Calculated properties

## ZrO$_{2}$ (#29)
r2SCAN results
a-axis length: 5.287 Å
b lattice parameter: 5.073 Å
c-axis length: 5.097 Å
measured: a = 5.26, b = 5.068, c = 5.077 Å (diffraction, on the paper's own axes)

## cubic PdSe$_{2}$
r2SCAN results
a-axis length: 6.237 Å
ρ: 7.239 g/cc
avg. NN distance r$_{NN}$: 2.465 Å
Pd–neighbour distance averaged over the 6 closest atoms: 2.617 Å
measured: PdSe2 (distorted pyrite-type orthorhombic, Pbca): density = 6.77 g/cm³

## TaMoN (#129), Sb on the Mo site (Sb$_{Mo}$), 1 out of 8
r2SCAN results
a-axis length: 3.063 Å
c-axis length: 8.021 Å
mean shortest interatomic distance from the doping site: 2.615 Å
ΔV/V (per-atom volumes): 1.706 %

## Sr$_{3}$TiO$_{5}$ (#140), Zr on the Ti site (Zr$_{Ti}$), 1 out of 4
HSE06 results
a-axis length: 6.923 Å
c-axis length: 11.61 Å
average distance from the impurity site to the 4 nearest atoms: 1.927 Å
ΔV/V (per-atom volumes): 1.811 %

## CaYSn$_{2}$ (#123), La on the Y site (La$_{Y}$), 10% La-doped
r2SCAN results
a-axis length: 3.517 Å
c-axis length: 8.868 Å
average distance from the impurity site to the 12 nearest atoms: 3.444 Å
ΔV/V (per-atom volumes): 0.555 %

## Y$_{3}$Sc$_{5}$S$_{8}$ (#166), Bi on the Sc site (Bi$_{Sc}$) (site 1 of 3), 1 out of 10
r2SCAN results
a-axis length: 7.753 Å
c-axis length: 18.48 Å
ΔV/V (per-atom volumes): 4.753 %

## Hg$_{2}$GeTe$_{4}$ (#82), Al on the Hg site (Al$_{Hg}$) (site 2 of 2), 1 out of 10
r2SCAN results
a-axis length: 6.210 Å
c-axis length: 12.14 Å
average distance from the impurity site to the 4 nearest atoms: 2.656 Å
ΔV/V (per-atom volumes): -0.424 %

## Sr2Pt4GaAl3 (C222), Ba substituting for Sr, 1 in 6
PBEsol results
a-axis length: 6.247 Å
b lattice parameter: 6.246 Å
c-axis length: 10.04 Å
average distance from the impurity site to the 18 nearest atoms: 3.421 Å
ΔV/V (per-atom volumes): 0.886 %

## ordered Ge$_{0.2}$Si$_{0.8}$O$_{2}$ (#22)
HSE06 results
a-axis length: 7.194 Å
c-axis length: 12.54 Å

## PoSbI (#12), Se on the I site (Se$_{I}$), 1 out of 12
r2SCAN+D3(BJ) results
a-axis length: 13.91 Å
b lattice parameter: 4.329 Å
c-axis length: 9.392 Å
average distance from the impurity site to the 2 nearest atoms: 2.677 Å
ΔV/V (per-atom volumes): -1.107 %

## ScZrCoSi$_{2}$ (#12)
r2SCAN results
a-axis length: 9.858 Å
b lattice parameter: 3.899 Å
c-axis length: 9.387 Å
ρ: 5.272 g/cc
avg. NN distance r$_{NN}$: 2.459 Å
conventional unit-cell parameter β: 118.6 degrees

## Sr$_{3}$ScTa$_{2}$O$_{9}$ (#164), K on the Sr site (K$_{Sr}$) (site 2 of 2), 1 out of 6
r2SCAN results
a-axis length: 5.709 Å
c-axis length: 7.008 Å
average distance from the impurity site to the 12 nearest atoms: 2.897 Å
ΔV/V (per-atom volumes): -0.186 %

## Tl$_{3}$CoCl$_{5}$ (#140), Rb on the Tl site (Rb$_{Tl}$) (8-fold site), 1 out of 12
r2SCAN results
a-axis length: 8.428 Å
c-axis length: 14.43 Å
average distance from the impurity site to the 8 nearest atoms: 3.316 Å
ΔV/V (per-atom volumes): 0.673 %

## LiCa$_{2}$RuO$_{6}$ (#14)
r2SCAN results
a-axis length: 5.326 Å
b lattice parameter: 5.587 Å
c-axis length: 9.178 Å

## ordered Mg$_{0.625}$Zn$_{0.375}$ (#193), Sn on the Mg site (Sn$_{Mg}$) (8-fold site), 1 out of 20
r2SCAN results
a-axis length: 8.024 Å
c-axis length: 5.521 Å
average distance from the impurity site to the 8 nearest atoms: 2.843 Å
ΔV/V (per-atom volumes): 0.572 %

## Ba$_{8}$RhPtAg$_{2}$ (#10)
r2SCAN results
a-axis length: 7.661 Å
b lattice parameter: 9.428 Å
c-axis length: 7.783 Å